First-principles data

caesium metaborate (space group R-3c) | r2SCAN | E_form: -2.43 eV/atom; vs measured: formation enthalpy -972 kJ/mol, or -2.519 eV/atom (298 K)
Zn16W7MoO32 (space group C2) | r2SCAN+U | modulus of rigidity: 45 GPa | Young's modulus of elasticity: 116 GPa
Ca23MgHf4O32 (space group Cmmm) | r2SCAN0 | E_form: -3.34 eV/atom
NaV4O8 (space group Cm) | r2SCAN+U | magnetic moment: 0.38 Bohr magnetons per atom
strontium diazide (space group Fddd) | the study of doping limits (r2SCAN, against HSE06's band edges) | EC − EF at the n-type doping limit: -0.11 eV | VBM-referenced Fermi energy at the hole-doping limit: 2.77 eV
BaSi2O2N2 (space group Pbcn) | an estimate of Ce³⁺'s light (PBEsol ΔSCF and a learned potential's force constants) | estimated Stokes shift of the Ce³⁺ emission: 0.16 eV | estimated FWHM of each of the two Ce³⁺ emission bands at 300 K: 161 meV
Hg2CdSe3 (space group Cc) | HSE06 | theoretical smallest direct band-gap energy Eg,dir: 0.37 eV | theoretical energy gap including spin-orbit interaction: 0.25 eV
MgCu47Sn16 (space group Cm) | r2SCAN | V/N: 14.2 Å^3/atom
orthorhombic platinum monosilicide (space group Pnma) | r2SCAN | magnetic moment: 0.00 Bohr magnetons per atom
Cu2CdSnTe4 (space group I-42m), carriers: holes | HSE06 | HSE06 hole effective mass along the lightest direction: 0.41 m_e | HSE06-calculated hole mass mh along the highest-mass direction: 0.46 m_e | assured DOS mass md* for holes from HSE06: 0.51 m_e | Nv*K* for holes (HSE06): 1.2 | assured Nv*K* for holes (HSE06): 1.2 | smallest HSE06 direct gap between the top two valence bands near the band edge: 0.02 eV
palladium(II) iodate (space group Pbca), scheme: MBD-FI, parts: layers | HSE06 without dispersion (on r2SCAN+rVV10's structures) | E_exf (HSE06, no dispersion): 16.7 meV/Å^2
Pu2Al3Si4 (space group Cmce) | r2SCAN | magnetic moment: 1.19 Bohr magnetons per atom